orthorhombic lanthanum scandate (space group Pnma) | B3LYP | mean atomic volume: 13.6 Å^3/atom [expt.: volume = 13.31 Å³/atom (diffraction)]
B2 HfRh | RPBE | enthalpy of formation: -0.82 eV per atom [expt.: formation enthalpy = -191.6 kJ/mol, or -0.9929 eV/atom (experimental value quoted from Topor and Kleppa)]
lithia (space group Fm-3m) | revPBE+D3 | G (polycrystalline average): 83.3 GPa | polycrystalline elastic modulus E: 192 GPa | Poisson's ratio (polycrystalline average): 0.154 | elastic modulus C11: 223 GPa | elastic modulus C12: 27.6 GPa | elastic modulus C13: 27.6 GPa [expt.: Young's modulus = 140 GPa (ceramic), C11 = 202 GPa (300 K, inelastic neutron scattering), C12 = 21.5 GPa (300 K, inelastic neutron scattering)]
sodium (space group Im-3m) | vdW-DF3-opt2 | mean atomic volume: 35.8 Å^3/atom [expt.: volume = 37.71 Å³/atom (5 K, diffraction)]
antifluorite rubidium sulphide | HSE | mean atomic volume: 39.3 Å^3/atom [expt.: volume = 37.31 Å³/atom (diffraction)]
B20 PtAl (space group P213) | GGA-PBE | a-axis length: 4.916 Å [expt.: a = 4.866 Å (FeSi type)]
Fe2P-type Pt2Ge | RPBE | mean atomic volume: 16.2 Å^3/atom
Eu2ZnGe2OS6 (space group P-421m) | r2SCAN+D3 | total magnetic moment per atom: 1.17 μB/atom
Lu5In3 (space group P6_3/mcm) | HSEsol | enthalpy of formation: -0.46 eV per atom
hexagonal Laves phase ScOs2 | HSE06+D3 | total magnetic moment per atom: 0.13 μB/atom
type-a potassium copper trifluoride | r2SCAN0 | calculated min. direct gap: 6.24 eV
rocksalt rubidium bromide | vdW-DF3-opt2 | G (polycrystalline average): 7.45 GPa | polycrystalline elastic modulus E: 19.3 GPa | Poisson's ratio (polycrystalline average): 0.292 | elastic modulus C11: 39.8 GPa | elastic modulus C12: 3.2 GPa | elastic modulus C13: 3.2 GPa [expt.: shear modulus = 6.5 GPa (298 K, Hill average of single-crystal elastic constants, ultrasonic), Young's modulus = 17 GPa (polycrystal, 298 K), Poisson's ratio = 0.298 (isotropic average of measured elastic constants), C11 = 31.63 GPa (300 K), C12 = 4.93 GPa (fcc, single crystal, 300 K, adiabatic, ultrasonic)]